| Formula | Symmetry | Method | Result | measured |
|---|---|---|---|---|
| Sr<sub>2</sub>Au<sub>4</sub>In<sub>2</sub>Ga | I4/mmm | r2SCAN | electronic density of states at the Fermi level N(E<sub>F</sub>) 0.35 per eV per atom | - |
| FeAs | P63/mmc | r2SCAN | enthalpy of formation -0.06 eV atom⁻¹ | FeAs (westerveldite, Pnma): formation enthalpy -43.51 kJ/mol (298.15 K) |
| Fr2LiEuBr6 | Fm-3m | r²SCAN+rVV10 | highest ν<sub>NQR</sub>(Br) 39.4 MHz | - |
| NiCo4S8 | F-43m | r2SCAN | atomic volume 15.6 A^3/atom | - |
| MnNiIrAl | F-43m | r2SCAN | modulus of elasticity in shear 92.3 GPa; Young's modulus of elasticity 240 GPa; Poisson's ratio ν 0.30; volumetric mass density 10.6 g/cm3; B 200 GPa; universal anisotropy index A^U 1.1 | - |
| ordered Ta<sub>0.25</sub>Nb<sub>0.75</sub>Se<sub>2</sub> | Pm | r²SCAN+rVV10 | enthalpy of formation -0.99 eV atom⁻¹ | - |
| Y2Mg3In3 | Pmmm | r2SCAN | Y 4d orbital occupancy per atom 2.6; occupied Y 4d band center relative to the Fermi level -1.47 eV; In 5s orbital occupancy per atom 1.3; occupied In 5s band center relative to the Fermi level -5.46 eV; In 5p orbital occupancy per atom 2.6; occupied In 5p band center relative to the Fermi level -2.12 eV | - |
| Li<sub>2</sub>Ba<sub>2</sub>ThS<sub>5</sub> | C2/m | r²SCAN+rVV10 | second-order elastic constant C<sub>44</sub> 29.7 GPa; second-order elastic constant C<sub>55</sub> 21.4 GPa; second-order elastic constant C<sub>66</sub> 34.1 GPa; second-order elastic constant C<sub>15</sub> 2.2 GPa; second-order elastic constant C<sub>25</sub> -0.1 GPa; second-order elastic constant C<sub>35</sub> 4.0 GPa | - |
| Sr<sub>5</sub>BiP<sub>2</sub> | I4/mcm | r²SCAN+rVV10 | B<sub>0</sub> 37 GPa | - |
| Sc<sub>3</sub>RhO | Cmcm | r2SCAN | interband ε<sub>2</sub> at 3 eV 10; interband ε<sub>2</sub> at 5 eV 7.2 | - |
| CsCu<sub>2</sub>Cl<sub>3</sub> | Cmcm | HSE06 | computed bandgap energy 3.70 eV | CsCu2Cl3 (Cmcm): optical gap 4.33 eV (film, 90 K, optical absorption) |
| Hf3Pd2Al7 | R-3m | r2SCAN | interband ε<sub>2</sub> at 3 eV 18; interband ε<sub>2</sub> at 5 eV 10 | - |
| H<sub>6</sub>Si<sub>2</sub>O | P2<sub>1</sub>2<sub>1</sub>2<sub>1</sub> | HSE06 | computed min. direct gap 6.76 eV; computed band gap including spin-orbit coupling 6.62 eV | - |
| Rb<sub>4</sub>GeSiTe<sub>6</sub> | P1 | r²SCAN+rVV10 | E<sub>hull</sub> 19 meV atom⁻¹; cohesion energy 3.04 eV atom⁻¹; volumetric mass density 4.15 g/cm3; SOC-corrected formation energy -0.769 eV atom⁻¹ | - |
| CrF<sub>5</sub> | P2<sub>1</sub>2<sub>1</sub>2<sub>1</sub> | r²SCAN+U+rVV10 | E<sub>hull</sub> 9 meV atom⁻¹; volumetric mass density 3.01 g/cm3 | - |
| Sr2Sb2O2S3 | C2/m | GW (G0W0@r²SCAN) | computed bandgap energy 1.93 eV | Sr2Sb2O2S3 (P21/c): band gap 2.44 eV (powder, diffuse reflectance) |
| cubic perovskite ScRh<sub>3</sub>B | - | r2SCAN | enthalpy of formation -0.80 eV atom⁻¹ | - |
| TiGaSb | P4/nmm | r2SCAN | unsigned quadrupole coupling constant (QCC) of Ga 4.44 MHz; highest ν<sub>NQR</sub>(Ga) 2.22 MHz; antimony electric field gradient (V<sub>zz</sub>) 16.8 ×10²¹ V/m²; EFG asymmetry (Sb) 0.00; unsigned quadrupole coupling constant (QCC) of Sb 220 MHz; highest ν<sub>NQR</sub>(Sb) 66.1 MHz | - |
| Ba<sub>4</sub>MgAu | P2<sub>1</sub>/m | r2SCAN | enthalpy of formation -0.26 eV atom⁻¹ | - |
| Sr<sub>2</sub>Pt<sub>6</sub>SnSi | C2/m | r2SCAN | hyperbolic window width 0.00 eV; absorptive part ε<sub>2</sub> of the interband dielectric function averaged from 800 to 2500 nm 32 | - |
| Y<sub>6</sub>Al<sub>2</sub>C | Fm-3m | r2SCAN | average Bader volume of Y 19.7 Å^3; average Bader volume of Al 43.4 Å^3; average Bader volume of C 18.2 Å^3 | - |
| La<sub>3</sub>Sb<sub>2</sub>Se | Fddd | r²SCAN+rVV10 | PDOS(E<sub>F</sub>) of lanthanum 5d orbitals per eV per atom of La 0.49; PDOS(E<sub>F</sub>) of lanthanum 4f orbitals per eV per atom of La 0.084; PDOS(E<sub>F</sub>) of antimony 5s orbitals per eV per atom of Sb 0.002; PDOS(E<sub>F</sub>) of antimony 5p orbitals per eV per atom of Sb 0.081; PDOS(E<sub>F</sub>) of selenium 4p orbitals per eV per atom of Se 0.044 | - |
| Y2CrSbO7 | Imma | r²SCAN+U | computed bandgap energy 2.23 eV | - |
| RbLiFe2Cl6 | P1 | r²SCAN+U+rVV10 | computed bandgap energy 2.92 eV | - |